r2SCAN-L run on Sr2Co2GaGe [P4mm] (remark: doubtful: it relaxed to a cell whose proportions differ from the given one's by over 8%) finished: volume = 23.8 Å³ per atom
HISS run on ordered Y₃CdAl₀.₅In₁.₅ [#107] finished: volume = 25.9 Å³ per atom
r2SCAN+rVV10 run on tin monocarbide [#160] finished: volume = 16.0 Å³ per atom
PET-OMAD-S (machine-learned potential) run on RuGa₂ intermetallic [#70], (100)-plane biaxial strain: -2% finished: volume = 13.5 Å³ per atom
r2SCAN run on tin lead selenide (Sn₄PbSe₅) [#87], pressure: 2 GPa finished: volume = 26.8 Å³ per atom
r2SCAN+SOC run on c-Zr3N4 [I-43d] finished: volume = 11.1 Å³ per atom; vs experimental value: volume 10.94 Å³/atom (diffraction)
GFN1-xTB (tight binding) run on 2H-Si₀.₅Ge₀.₅, pressure: 4 GPa finished: volume = 22.1 Å³ per atom
r2SCAN run on cotunnite-type PbBr2 [Pnma], at 4 GPa finished: volume = 27.8 Å³ per atom; vs experimental value: PbBr2 (Pnma) at ambient pressure: volume 30.34 Å³/atom (diffraction)
LDA run on zinc-blende indium(III) nitride, pressure: 5 GPa finished: volume = 14.8 Å³ per atom; vs experimental value: InN (P63mc) at ambient pressure: volume 15.39 Å³/atom (diffraction)
HISS run on NbW₃ intermetallic [#71], pressure: 6 GPa finished: volume = 15.8 Å³ per atom
LDA run on ordered Mg₀.₅Cd₀.₂₅Zn₀.₂₅Te [#25] finished: volume = 31.6 Å³ per atom
GFN1-xTB (tight binding) run on WPt8 [I4/mmm] finished: volume = 17.2 Å³ per atom
HSE06 run on ZrAgGa₂ intermetallic [#123] finished: volume = 17.6 Å³ per atom
r2SCAN run on MgCdZnMoO6 [R3] finished: volume = 11.2 Å³ per atom
LDA run on Hf₃Te₂Se [#155] finished: volume = 21.0 Å³ per atom
r2SCAN+SOC run on MgHgTe2 [Pmn21], at 1 GPa finished: volume = 33.6 Å³ per atom
r2SCAN run on ZrNi₄Zn intermetallic [#216] finished: volume = 12.6 Å³ per atom
GFN1-xTB (tight binding) run on ordered Sn₀.₁₂₅Ge₀.₇₅Si₀.₁₂₅ [#82] finished: volume = 24.7 Å³ per atom
r2SCAN+D3(BJ) run on 3R-WSe2 [R3m], +0.5% biaxial strain in the (0001) plane finished: volume = 20.7 Å³ per atom; vs experimental value: unstrained WSe2 (P63/mmc): volume 20.15 Å³/atom (diffraction)
MS0 run on yttrium zirconium fluoride (YZrF₆) [#225] finished: volume = 19.6 Å³ per atom
r2SCAN run on HfSiSe4 [I41/amd] finished: volume = 24.6 Å³ per atom
rVV10 run on ordered In₀.₇₅Ga₀.₂₅Te₀.₅Se₀.₅ [#8] finished: volume = 32.9 Å³ per atom
PBEsol run on GaSiO3 [P-31m] finished: volume = 11.5 Å³ per atom
PBEsol run on V₃Cr₂W₇ intermetallic [#71] finished: volume = 14.2 Å³ per atom
r2SCAN run on HfPtPdCu intermetallic [#119], (001)-plane biaxial strain: +0.8% finished: volume = 15.5 Å³ per atom
PBEsol run on PbBi2SnO6 [R3] finished: volume = 15.7 Å³ per atom
HSEsol run on cobalt zinc germanide (Co₂ZnGe₂) [#164] finished: volume = 12.7 Å³ per atom
LDA run on indium bismuth telluride (InBiTe₂) [#160] finished: volume = 32.0 Å³ per atom
HSE12s run on Ta₂Pt intermetallic [#139] finished: volume = 16.8 Å³ per atom
r2SCAN run on SbAlF₆ [#148] finished: volume = 13.5 Å³ per atom
PBEsol run on ordered Mo₁.₅W₀.₅IrCu [#21] finished: volume = 14.0 Å³ per atom
PBEsol run on ordered Ba₀.₂₅Ca₀.₇₅AgSn [#5] finished: volume = 25.1 Å³ per atom